Computed values

B1WC run on MgTe (magnesium telluride) in P4₂/mnm, at 4 GPa finished: volume = 23.9 Å³/atom; vs observed: MgTe (P63mc) at ambient pressure: volume 33.00 Å³/atom (diffraction)
HSE06 hybrid DFT run on CsCaI₃ (cesium calcium iodide) in Cmcm finished: transverse speed of sound in a polycrystal = 1.286 km/s, elastic Debye temperature = 119.5 K
DFT (PBEsol) run on BaSr₂CaTe₄ in P2/m finished: energy of formation = -1.71 eV/atom
HSE06+BSE run on zinc-blende boron nitride, -1.5% axial strain in the [111] direction finished: refractive index at 589 nm with excitons = 2.239; vs observed: unstrained BN (zinc blende, F-43m): refractive index 2.1 (300 K, infrared)
r2SCAN meta-GGA run on Fe2Pd4CuPt in Cmmm, at 16 GPa (remark: without LO-TO splitting) finished: top optical phonon = 282 cm-1
optB86b-vdW run on ZnPS3 in C2/m finished: calculated band gap = 2.03 eV; vs observed: optical gap 3.4 eV
HSE06 hybrid DFT run on GaAl₃AsSb₃ in Amm2, at 1 GPa finished: calculated band gap = 0.55 eV
HSE06 hybrid DFT run on LuMnNO in P4/mmm (remark: not the ground state) finished: energy of formation = -1.91 eV/atom
TM run on Ta7Mo in Cmmm finished: density of states within about 0.2 eV of the Fermi level = 1.182 states/eV per atom
r2SCAN meta-GGA run on BaMg2SeS2 in Immm, -1.5% uniaxial strain along [001] finished: lattice constant a = 4.150 Å, lattice constant b = 5.297 Å, lattice constant c = 13.11 Å, density = 3.793 g/cm³, mean distance to the nearest neighbour = 2.642 Å, shortest distance from S to its first shell of neighbours = 2.486 Å
TM run on half-Heusler NbIrGe, +1.5% axial strain in the [111] direction finished: calculated band gap = 0.66 eV
HSE06 hybrid DFT run on CrNb₂CN₂ in Immm, under biaxial strain of -3% in the (010) plane finished: calculated band gap = 0.00 eV
WC run on CdZn₃SeTe₃ in R3m, at 8 GPa finished: calculated smallest direct gap = 1.362 eV
r2SCAN+rVV10 run on Fe₂Ga₂S₅ in P3̄m1 (remark: not the ground state) finished: lattice constant a = 3.611 Å, lattice constant c = 15.04 Å, density = 4.024 g/cm³, mean distance to the nearest neighbour = 2.317 Å, shortest distance from Ga to its first shell of neighbours = 2.195 Å, longest distance from Ga to its first shell of neighbours = 2.325 Å
r2SCAN meta-GGA run on Sr2N2Cl in C2/c, -2% biaxial strain in the (001) plane finished: longest distance from N to its first shell of neighbours = 1.312 Å, strain normal to the (001) plane = 1.276 %
HLE17 run on ZnCd₅S₄Se₂ in Cm finished: hole mass (harmonic mean over directions) = 0.551 m_e
HSE06+D3(BJ) run on Bi₇SbSe₁₂ in Pm finished: energy of formation = -0.40 eV/atom
HSE06 hybrid DFT run on In₅PSb₄ in R3m, under biaxial strain of -3% in the (0001) plane finished: calculated band gap = 0.00 eV
rVV10 run on BiSbSeTe₂ in P2/m, +1.5% axial strain in the [010] direction (remark: without LO-TO splitting) finished: top optical phonon = 155 cm-1
DD-PBE0 run on orthorhombic yttrium orthoaluminate finished: calculated band gap = 8.22 eV
DD-r2SCANH run on BeZn₃SeTe₂S in Pmm2 finished: calculated band gap = 2.54 eV
optB88-vdW run on KAuSeS in Pmc2₁ finished: mean electron mass = 0.73 m_e
DFT (PBEsol) run on KLaSe₂ in P3̄m1 finished: hole mass (harmonic mean over directions) = 0.617 m_e, shear modulus (Hill average) = 17.10 GPa, Young's modulus (Hill average) = 43.72 GPa, elastic constant C11 = 64.20 GPa, elastic constant C12 = 25.62 GPa
PET-OMat-S+D3(BJ) (machine-learned potential) run on Zn₄Sn₃GeN₈ in P1, at 15 GPa finished: lowest optical phonon at the zone centre (negative if imaginary) = 89.61 cm⁻¹
DFT (PBEsol) run on fluorite-type barium bromide finished: lowest optical phonon at the zone centre (negative if imaginary) = 98.07 cm⁻¹, mean lattice thermal conductivity at 300 K = 1.945 W/(m K), mean lattice thermal conductivity at 300 K with a single isotope of each element = 1.951 W/(m K)
DFT (PBEsol) run on BaCu2GeSe4 in I222, -0.75% biaxial strain in the (001) plane finished: lowest optical phonon at the zone centre (negative if imaginary) = -36.83 cm⁻¹
r2SCAN meta-GGA run on Ba₂Au₂In in Immm finished: density = 8.413 g/cm³, mean distance to the nearest neighbour = 3.169 Å, lattice constant a = 4.719 Å, lattice constant b = 6.710 Å, mean distance from the Au site to its 10 nearest neighbours = 3.330 Å
DFT (PBEsol) run on TaRu₂ in P6̄m2 finished: energy of formation = 0.05 eV/atom
DFT (PBEsol) run on InPS₃Se in P1, +1.5% axial strain in the [001] direction (remark: without LO-TO splitting) finished: top optical phonon = 535 cm-1
r2SCAN meta-GGA run on Cd₃HgSeTe₃ in Pmm2 finished: volume = 33.6 Å³/atom
DFT (PBEsol) run on Ga (gallium) in R3̄m finished: lowest optical phonon at the zone centre (negative if imaginary) = 21.66 cm⁻¹
PET-OMAD-S (machine-learned potential) run on L12 titanium trialuminide in Pm3̄m finished: longitudinal speed of sound in a polycrystal = 7.122 km/s, transverse speed of sound in a polycrystal = 4.115 km/s, elastic Debye temperature = 546.7 K; vs observed: TiAl3 (I4/mmm): Debye temperature 681 K (single crystal, 295 K, from elastic constants, ultrasonic velocities)